{"compound": "Fe4GaSn2Ge", "space_group": "I4mm", "method": "MACE-MPA-0 (machine-learned potential)", "mean atomic volume [Å3/atom]": 14.2}
{"compound": "Ti₂V₂CN₃", "space_group": "No. 166", "method": "PBEsol", "mean atomic volume [Å3/atom]": 9.0}
{"compound": "Sr₂AgGe₂", "space_group": "No. 12", "method": "PBEsol", "mean atomic volume [Å3/atom]": 25.2}
{"compound": "Al₃InO₄", "space_group": "No. 38", "method": "SG4", "mean atomic volume [Å3/atom]": 14.0}
{"compound": "Sc₂O₂ClBr", "space_group": "No. 25", "method": "rVV10", "mean atomic volume [Å3/atom]": 19.6}
{"compound": "HgZn₄S₂Te₃", "space_group": "No. 160", "method": "PBEsol", "mean atomic volume [Å3/atom]": 25.5}
{"compound": "Co₅Cu₂", "space_group": "No. 12", "method": "HSE06", "remark": "doubtful", "mean atomic volume [Å3/atom]": 12.0}
{"compound": "MgAgCu₂", "space_group": "No. 139", "method": "PET-MAD-S 1.6 (machine-learned potential)", "mean atomic volume [Å3/atom]": 14.5}
{"compound": "FrAgSnCl4F2", "space_group": "C2", "method": "HISS", "mean atomic volume [Å3/atom]": 30.2}
{"compound": "YSiTe₃", "space_group": "No. 162", "method": "MACE-MPA-0+D3(BJ) (machine-learned potential)", "mean atomic volume [Å3/atom]": 32.0}
{"compound": "Ho2O3", "space_group": "P-3m1", "method": "r²SCAN-L", "remark": "not the ground state", "mean atomic volume [Å3/atom]": 13.5, "expt.": "Ho2O3 (Ia-3): volume 14.80 Å³/atom (diffraction)"}
{"compound": "CoSbP", "space_group": "No. 14", "method": "HSE06", "mean atomic volume [Å3/atom]": 15.8}
{"compound": "Na₂Li₃SbO₅", "space_group": "No. 8", "method": "N12", "mean atomic volume [Å3/atom]": 11.0}
{"compound": "CuBiS₂", "space_group": "No. 166", "method": "CHGNet 0.3.0 (machine-learned potential)", "mean atomic volume [Å3/atom]": 26.9, "expt.": "CuBiS2 (Pnma): volume 21.85 Å³/atom (diffraction)"}
{"compound": "Cs₂ZnSnTe₄", "space_group": "No. 121", "method": "r²SCAN+D3(BJ)+SOC", "mean atomic volume [Å3/atom]": 37.9}
{"compound": "NbPdSi", "space_group": "P-62m", "method": "r²SCAN+rVV10", "mean atomic volume [Å3/atom]": 15.0}